| Crystal | Space group | System | Theory | Remark | Result | expt. |
|---|---|---|---|---|---|---|
| In₂Ga₂P₃Sb | Pm | - | DFT-PBE | - | mass per unit volume 4.720 g/cc; average distance from each atom to its closest neighbor 2.491 Å; lattice constant a 6.799 Å; b-axis lattice constant 4.131 Å; unit-cell edge length c 7.314 Å; lattice parameter β (conventional cell) 90.37 degrees | - |
| ScCu₂GaO₄ | P-3m1 | - | HSE03 | - | calculated band-gap energy 2.49 eV | - |
| InAl₂P₃ | Pmm2 | - | DFT-PBE | - | frequency of the lowest Γ-point optical mode (negative values denote imaginary frequencies) 58.50 cm⁻¹; one-third of the trace of the high-frequency dielectric tensor 8.982; long-wavelength index of refraction (isotropic average) 2.997 | - |
| TiCuAl | I4mm | - | DFT-PBE | - | electronic DOS in a window of about ±0.2 eV centered on the Fermi energy 0.701 states/eV per atom; average v_F 3.057 10⁵ m/s | - |
| TlAlSiO4 | P63 | - | DFT-PBE | - | mass per unit volume 4.915 g/cc; average distance from each atom to its closest neighbor 1.856 Å; lattice constant a 5.320 Å; unit-cell edge length c 8.918 Å; average Tl-site bond length (9 nearest neighbors) 3.096 Å | - |
| ordered Al₀.₅Ga₀.₅N | P3m1 | - | DFT-PBEsol | - | bulk elastic modulus 196 GPa | - |
| NiHfF₆ | Fm-3m | - | PET-OMat-S (machine-learned potential) | - | atomic volume 16.2 Å3/atom | - |
| hcp Ru | P63/mmc | at 10 GPa | DFT (LDA) | - | atomic volume 12.8 Å3/atom | Ru (P63/mmc) at ambient pressure: volume = 13.57 Å³/atom (diffraction) |
| GaSbSe₂Te | - | two-dimensional structure, isotropic in-plane strain of +1.5% | PET-MAD-S 1.6 (machine-learned potential) | without LO-TO splitting | highest-frequency Γ mode without LO–TO splitting 211 cm⁻¹ | - |
| tin(IV) sulfide | - | two-dimensional structure | DFT-PBEsol | - | electron effective mass m* 0.35 m0 | - |
| cassiterite (stannic oxide) | - | ε_biax = +2% in the (001) plane | DFT-PBEsol | - | lattice constant a 4.857 Å; unit-cell edge length c 3.164 Å; mass per unit volume 6.705 g/cc; average distance from each atom to its closest neighbor 2.066 Å; minimum distance from O to its nearest neighbors 2.066 Å; largest O–ligand distance in the first coordination shell 2.105 Å | unstrained SnO2 (rutile type, P42/mnm): a = 4.72, c = 3.16 Å; unstrained SnO2 (tetragonal, P42/mnm): density = 6950 kg/m³ (293 K) |
| In₂AlAs₃ | Pm | - | DFT-r2SCAN | - | atomic volume 26.4 Å3/atom | - |
| MoS2 | - | sheet | DFT-PBEsol | - | lattice constant a 3.130 Å; b-axis lattice constant 5.653 Å; average distance from each atom to its closest neighbor 2.397 Å; thickness between the outermost atoms 3.452 Å; minimum distance from S to its nearest neighbors 2.370 Å; largest S–ligand distance in the first coordination shell 2.487 Å | - |
| RbCaBr3 | Pm-3m | - | DFT (LDA) | - | hole effective mass m_h* harmonically averaged over directions 1.239 m0 | - |
| SnSi3O8 | C2/m | -3% biaxial strain in the (010) plane | HSE06@PBE | - | calculated band-gap energy 5.86 eV | - |
| NbWO4 | Cmmm | -1.5% uniaxial strain along [100] | DFT-PBEsol | - | calculated band-gap energy 0.00 eV | - |